{"formula": "AgZn", "sg": "R-3m", "xc": "SevenNet-l3i5 (machine-learned potential)", "volume [Å3/atom]": 16.5, "measured": "AgZn (Pm-3m): volume = 15.72 Å³/atom (diffraction)"}
{"formula": "Al4 Bi1 P3", "sg": "Amm2", "xc": "PBE", "bulk modulus [GPa]": 66}
{"formula": "Al3 Ti2", "sg": "R-3m", "xc": "PET-OMat-S (machine-learned potential)", "lowest zone-centre optic mode frequency (negative when imaginary) [cm^-1]": 47.37}
{"formula": "B3 Co4", "sg": "C2/c", "xc": "PET-OMat-S (machine-learned potential)", "E_f [eV atom⁻¹]": -0.27}
{"formula": "ordered Zr₀.₅Hf₀.₅O₂", "sg": "P-4m2", "xc": "PBE", "calculated minimum direct energy gap [eV]": 4.337}
{"formula": "ordered PbGeSe₁.₅Te₁.₅", "sg": "Cm", "xc": "PBE", "E_f [eV atom⁻¹]": -0.20}
{"formula": "Li2 Sc1 Ta1", "sg": "Pmm2", "case": "uniaxial strain ∥ [100]: +1.5%", "xc": "LDA", "remark": "doubtful: the average over energy may be far from the value at the Fermi level itself, and can even change the other way", "average DOS within approximately ±0.2 eV of the Fermi level [states/eV per atom]": 0.740}
{"formula": "O8 Ti2 V1 W1", "sg": "Pmmm", "xc": "LDA", "remark": "doubtful: the average over energy may be far from the value at the Fermi level itself, and can even change the other way", "average DOS within approximately ±0.4 eV of the Fermi level [states/eV per atom]": 0.504, "spin polarization ratio near the Fermi energy [%]": 25.97}
{"formula": "C3 Si1 Sn4", "sg": "Pmm2", "xc": "r2SCAN", "calculated band gap [eV]": 0.00}
{"formula": "Ti2N", "sg": "R-3m", "xc": "SCAN", "average DOS within approximately ±0.2 eV of the Fermi level [states/eV per atom]": 0.754, "mean carrier speed at the Fermi energy [10⁵ m/s]": 3.244}
{"formula": "C2 Si1 W1", "sg": "Cm", "xc": "r2SCAN", "d_min(C–first shell) [angstrom]": 1.826, "largest C–ligand distance in the first coordination shell [angstrom]": 2.170}
{"formula": "CsRbPb2I6", "sg": "P4/mmm", "case": "at 3 GPa", "xc": "PBEsol", "volume [Å3/atom]": 43.1}
{"formula": "SnCSi6", "sg": "P-42m", "case": "-1% biaxial strain in the (001) plane", "xc": "PBE", "lattice strain Δd/d_0 of the (001) planes [%]": 0.868}
{"formula": "rock-salt InN", "sg": "Fm-3m", "case": "+0.8% uniaxial strain along [001]", "xc": "PBE", "mass per unit volume [g/cm3]": 8.173, "mean distance to the closest neighbouring atom [angstrom]": 2.348, "d_min(In–first shell) [angstrom]": 2.348, "largest In–ligand distance in the first coordination shell [angstrom]": 2.373, "average Poisson strain [%]": -0.243, "measured": "unstrained InN (wurtzite, P63mc): density = 6.88 g/cm³ (300 K)"}
{"formula": "Co1 Ni1 Sn1", "sg": "P3m1", "xc": "PET-OMat-S (machine-learned potential)", "E_f [eV atom⁻¹]": -0.01}
{"formula": "α-quartz GeO₂", "xc": "PBE", "remark": "doubtful: it includes the strain energy of another functional's geometry", "energy difference ΔE with respect to the P41212 phase [meV per atom]": -0.06}